Simulation summary

formula	space group	system	expt.	method	remark	result
beta-cristobalite-type GeO2	I-42d	-	-	DFT (PBEsol)	doubtful	m_h* (harmonic average over directions) 2.820 m_0
SrAlGeH	P3m1	+2% biaxial strain parallel to (0001), zero out-of-plane strain	-	GLLB-SC	-	m_h* (harmonic average over directions) 0.878 m_0
GaB2N2P	I-4m2	-	-	DFT-LDA	-	elastic stiffness coefficient c13 143.9 GPa; elastic stiffness coefficient c33 434.5 GPa; elastic stiffness coefficient c44 207.0 GPa; ν (Hill average) 0.196; estimated Vickers hardness (empirical correlation) 25.92 GPa; polycrystalline P-wave velocity 10.11 km/s
Ru4AlSi3	Im-3m	-	-	WC	doubtful: it includes the strain energy of another functional's geometry	ΔE_mix vs. Pm-3m RuAl and Pm-3m RuSi -41.31 meV/atom
CaAl2C2	P-3m1	-	-	SevenNet-l3i5 (machine-learned potential)	-	lowest q = 0 optical phonon frequency ν_opt (minus sign if imaginary) 196.8 1/cm
Ag2In3	P-3m1	-	-	MACE-MPA-0 (machine-learned potential)	-	lowest q = 0 optical phonon frequency ν_opt (minus sign if imaginary) 47.68 1/cm
In2AlPSb2	I-4m2	-	-	PET-OMat-S (machine-learned potential)	-	V/N 31 Å³ per atom
zincblende MgS	-	-	MgS (Fm-3m): bulk modulus = 78.9 GPa (powder, high-pressure equation of state)	DFT (PBEsol)	-	B_0 58 GPa
half-Heusler LiZnP	-	-1% axial strain in the [001] direction	-	r²SCAN+D3(BJ)	-	E(ε) − E(0) 0.727 meV/atom; uniaxial tensile stress (negative in compression) -1.381 GPa
antifluorite Li2S	Fm-3m	-2.4% biaxial strain in the (111) plane	-	AM05	-	m_h* (harmonic average over directions) 0.708 m_0; E(ε) − E(0) 5.399 meV/atom; mean in-plane stress σ_∥ (positive = tensile) -2.487 GPa
Sr2ZnN2	I4/mmm	ε_biax = +1.5% in the (001) plane	-	RPBE	doubtful	m_h* (harmonic average over directions) 0.837 m_0
ZrRuPtSi2	I-4m2	-	-	PET-OMat-S (machine-learned potential)	-	lowest q = 0 optical phonon frequency ν_opt (minus sign if imaginary) 87.23 1/cm